Simulation summary

PET-OMat-S+D3(BJ) (machine-learned potential) predicts that Cu6SnMoS8 (space group F-43m) (at 4 GPa) has a volume of 18.0 A^3/atom.

r²SCAN+D3(BJ) predicts that C14H14N4O6 (space group P-1) (uniaxially strained by -1.5% along [100]) has a volume of 8.6 A^3/atom. Experiment gives unstrained C14H14N4O6 (P-1) a volume of 9.12 Å³/atom (100 K, diffraction).

OFR2 gives AlCr2 (space group P-3m1) (magnetic ordering: UUD) a volume of 12.0 A^3/atom.

r²SCAN predicts that GaHgSe2 (space group I4/mcm) (at a pressure of 6 GPa) has a volume of 21.6 A^3/atom.

PBEsol predicts that PtSbZr (space group Pnma) has a volume of 19.4 A^3/atom.

rev-vdW-DF2 predicts that MoSe10Sn2Zr2 (space group P3m1) has a volume of 24.5 A^3/atom.

PBEsol predicts that CSi8Sn (space group R3m) (at a pressure of 3 GPa) has a volume of 18.6 A^3/atom.

PBEsol gives Fe4MoTa (space group P-3m1) ((0001)-plane biaxial strain: +1.2%) (remark: doubtful) a volume of 12.2 A^3/atom.

PBEsol gives Al2Se3 (space group Pna21) (at a pressure of 3 GPa) a volume of 20.5 A^3/atom. In the lab, Al2Se3 (Cc) at ambient pressure shows a volume of 24.63 Å³/atom (diffraction).

r²SCAN gives Ni8W (space group I4/mmm) (uniaxially strained by +2.4% along [100]) a volume of 11.0 A^3/atom.

MACE-MPA-0 (machine-learned potential) predicts that FeCoAl2 (space group P4/mmm) (P4/mmm order with 67% unlike pairs) has a volume of 11.6 A^3/atom.

PBEsol predicts that HfRh3Zr2 (space group Immm) has a volume of 17.6 A^3/atom.

r²SCAN predicts that AgC2Li (space group P-6m2) ((0001)-plane biaxial strain: +1.5%) has a volume of 16.8 A^3/atom.

MACE-MPA-0 (machine-learned potential) gives Ge3Pt4Si (space group Pm) ((100)-plane biaxial strain: +2%) a volume of 16.7 A^3/atom.

r²SCAN gives CrSn (space group P212121) a volume of 19.8 A^3/atom.

PBEsol gives Ga3Hf2 (space group P-1) (remark: doubtful: it relaxed to a cell whose proportions differ from the given one's by over 8%) a volume of 17.7 A^3/atom. In the lab, Ga3Hf2 (Fdd2) shows a volume of 17.53 Å³/atom (diffraction).

r²SCAN gives PdCo2PtGe2 (space group Amm2) (at 1.5 GPa) a volume of 13.8 A^3/atom.

HSE06 gives AlBa2O4 (space group I4/mmm) a volume of 14.6 A^3/atom.

PBEsol gives BaF6Sn (space group Fm-3m) ((111)-plane biaxial strain: -1.6%) a volume of 23.3 A^3/atom.

r²SCAN gives Eu2H6Mg (space group P-3m1) a volume of 11.2 A^3/atom.

PET-MAD-S 1.6 (machine-learned potential) gives IrTi8 (space group I4/mmm) a volume of 16.6 A^3/atom.

PBEsol gives CuAl6 (space group C2/m) a volume of 15.4 A^3/atom.

r²SCAN+rVV10 gives Pb2SBr2 (space group R-3m) a volume of 31.3 A^3/atom.

PET-MAD-S 1.6 (machine-learned potential) predicts that Sn4S3Te (space group Amm2) (remark: doubtful: it relaxed to a cell whose proportions differ from the given one's by over 8%) has a volume of 28.5 A^3/atom.